## MgZnCd4O6 in C2
GGA-PBEsol results
heat of formation: -1.4 eV per atom

## Pb2SnSe3 in P-3m1
GGA-PBEsol results
heat of formation: -0.5 eV per atom

## NbFeCoSi in F-43m
GGA-PBEsol results
heat of formation: -0.5 eV per atom

## Pb4HfZrTi2O12 in I4mm
GGA-PBEsol results
heat of formation: -2.5 eV per atom

## calcium difluoride in Fm-3m
SevenNet-l3i5 (machine-learned potential) results
heat of formation: -4.0 eV per atom
expt.: formation enthalpy -1225.9 kJ/mol (298 K)

## Sr2ZrTiO6 in I4/m
SevenNet-0 (machine-learned potential) results
heat of formation: -3.2 eV per atom

## Cd3S2Se in Cm
r²SCAN results
heat of formation: -0.8 eV per atom

## RbPb2AsBr2 in P-6m2
optB88-vdW results
remark: doubtful: it includes the strain energy of another functional's geometry
heat of formation: -1.1 eV per atom

## Al2B2PN3 in Pm
PBE+D3(BJ) results
remark: doubtful: it includes the strain energy of another functional's geometry
heat of formation: -0.6 eV per atom

## γ-titanium monoaluminide
GGA-PBE results
heat of formation: -0.4 eV per atom
expt.: formation enthalpy -72.7 kJ/mol, or -0.377 eV per atom

## B2 PtAl in Pm-3m
optB88-vdW results
remark: doubtful: it includes the strain energy of another functional's geometry
heat of formation: -0.9 eV per atom
expt.: PtAl (P213): formation enthalpy -199.9 kJ/mol, or -1.036 eV/atom (quoted from the de Boer and Pretorius compilations)

## Na3Y2InS6 in C2/m
GGA-PBEsol results
heat of formation: -1.5 eV per atom

## Mn4SbAs3 in P-6m2
PW91 results
remark: doubtful: it includes the strain energy of another functional's geometry
heat of formation: -0.1 eV per atom

## Cs4H4SeS3O16 in P1
GGA-PBE results
heat of formation: -1.4 eV per atom

## InGa2Al2Sb2As3 in Cm
r²SCAN results
remark: doubtful: it includes the strain energy of another functional's geometry
heat of formation: -0.4 eV per atom

## Pt4SSe4Te3 in Pm
MACE-MPA-0 (machine-learned potential) results
remark: doubtful: it includes the strain energy of another functional's geometry
heat of formation: -0.1 eV per atom